Calculated properties

DFT-LDA gives Co5Rh (Pmm2) a density of states within about 0.4 eV of the Fermi energy of 1.212 states/eV per atom, a spin polarization near EF of -27.16 % and a largest local spin magnetic moment μ_spin of 1.790 μ_B.
DFT (PBE) gives Co2AlSb (Pmn21) a density of states within about 0.2 eV of the Fermi energy of 0.752 states/eV per atom.
PBE+D3(BJ) predicts that Mo1 Nb1 S3 Se1 (P3m1) (external pressure of 3 GPa) has a density of states within about 0.2 eV of the Fermi energy of 0.437 states/eV per atom.
DFT (r2SCAN) predicts that Ga1 In3 Se2 Te2 (F222) has a longest center-to-vertex distance in the In coordination polyhedron of 3.541 Å.
PET-OMat-S+D3(BJ) (machine-learned potential) predicts that Bi1 Sb1 Te3 (R3m) has an average volume per atom of 32.9 A^3/atom.
SCAN predicts that Al4 N6 Sc1 Y1 (Cm) (+1.5% biaxial strain parallel to (001), zero out-of-plane strain) has a me* of 0.46 mₑ.
DFT (PBEsol) predicts that Al2GaP2As (P3m1) (+3% biaxial strain in the (10-10) plane, other dimensions held) has a theoretical minimum direct energy gap of 1.004 eV.
DFT (PBE) predicts that α-Ti (under biaxial strain of +1.5% in the (0001) plane) has a density of states within about 0.2 eV of the Fermi energy of 1.104 states/eV per atom, an average Fermi velocity of 2.688 10⁵ m/s, a strain energy Es of 4.311 meV per atom and a mean in-plane stress σ∥ (positive = tensile) of 2.751 GPa.
DFT (r2SCAN) predicts that C3 Hf1 Mo1 Ta1 (C2/c) has a theoretical VBM–CBM gap of 0.00 eV.
PBE+D3(BJ) predicts that W3ZrS4Se4 (P-6m2) (+1.2% biaxial strain in the (0001) plane) has an average volume per atom of 19.8 A^3/atom.
SCAN predicts that a sheet of WTe2 has an electron affinity χ of 3.62 eV.
PBE0 predicts that Cs2 I6 Pt1 (Fm-3m) has a theoretical minimum direct energy gap of 1.934 eV. Experimentally, it has an optical gap of 1.3 eV (powder, UV-vis-NIR with integrating sphere).
SCAN gives Al4 As1 Sb3 (I-42m) (under biaxial strain of -1.2% in the (001) plane) a me* of 0.32 mₑ.
DFT-LDA gives Al1 Ga1 O3 (R3m) a directional harmonic mean hole mass ⟨1/mh*⟩⁻¹ of 1.222 mₑ.
DFT-LDA gives CoNi4Si10 (I4/mmm) (-2% biaxial strain in the (001) plane) a density of states within about 0.4 eV of the Fermi energy of 0.245 states/eV per atom.
MACE-MPA-0 (machine-learned potential) predicts that AgNiAsBr (R3m) (at 6 GPa) has an average volume per atom of 18.9 A^3/atom.
MACE-MPA-0 (machine-learned potential) gives In1 O3 Sc1 (Cm) (remark: without LO-TO splitting) a highest Γ-point phonon frequency of 629 cm^-1.
DFT (r2SCAN) predicts that C1 Si3 Sn4 (Pmm2) has an average volume per atom of 24.1 A^3/atom.
DFT (PBEsol) predicts that wurtzite ZnO (P63mc) (+2.4% uniaxial strain along [0001]) has an average volume per atom of 11.9 A^3/atom. In experiments on unstrained ZnO (P63mc), the volume is 11.90 Å³/atom (293 K, diffraction).
rev-vdW-DF2 gives CuAlSiO4 (I212121) (at 3 GPa) a me* of 0.48 mₑ.
PET-OMAD-S (machine-learned potential) predicts that Nb1 O5 V1 (Cm) (under biaxial strain of +1.5% in the (001) plane) has an average volume per atom of 13.2 A^3/atom.
DFT (r2SCAN) predicts that Hf1 K1 La1 O4 (P4/nmm) (remark: without LO-TO splitting) has a highest Γ-point phonon frequency of 763 cm^-1.
DFT (PBEsol) predicts that FeRuCo6Si8 (R3) has a largest local spin magnetic moment μ_spin of 0.423 μ_B.
DFT (r2SCAN) gives SrHfAs6 (Cm) (remark: doubtful: it includes the strain energy of another functional's geometry) a formation energy per atom of -0.43 eV atom⁻¹.
hybrid DFT (HSE06) gives S1 Se1 Zr1 (C2/m) a theoretical minimum direct energy gap of 0.840 eV.
DFT (PBE) gives O3 Sc4 Se3 (P2/m) a directional harmonic mean hole mass ⟨1/mh*⟩⁻¹ of 1.009 mₑ.
DFT (PBE) predicts that Hf1 Mn4 P2 (Pmn2_1) has a theoretical band gap on the k-point mesh, which may exceed the true gap (0 if below 0.1 eV) of 0.00 eV.
DFT (PBEsol) gives 6H-ZnSe (uniaxial strain ε = +1.5% along [1-100]) a theoretical minimum direct energy gap of 1.207 eV. Measurements on unstrained ZnSe (F-43m) find a band gap of 2.58 eV (298 K, direct).
HSE06@PBE predicts that a free-standing 2D crystal of Bi1 Sb3 Te6 (+3% in-plane biaxial strain) (remark: doubtful: the k-points may have missed a band edge, or a crossing of bands) has a valence band maximum below the vacuum level of 5.38 eV.
HSE06@PBE predicts that Al7 As6 Ga2 P3 (Cm) (uniaxial strain ε = -3% along [100]) has a theoretical minimum direct energy gap of 2.399 eV.
rev-vdW-DF2 predicts that GeSb2SeTe3 (R3m) (-1.5% uniaxial strain along [11-20]) (remark: doubtful: the gap is so narrow that the bands may be crossed or inverted) has a theoretical VBM–CBM gap of 0.09 eV.
PET-OMat-S (machine-learned potential) gives Al1 Ga1 In1 Sb3 (P3m1) a polycrystalline shear modulus in the Voigt-Reuss-Hill approximation of 22.55 GPa, a polycrystalline Young's modulus (Hill) of 57.42 GPa, a single-crystal elastic constant C11 of 75.29 GPa, a single-crystal elastic constant C12 of 27.10 GPa, a single-crystal elastic constant C13 of 22.83 GPa and a single-crystal elastic constant C33 of 83.67 GPa.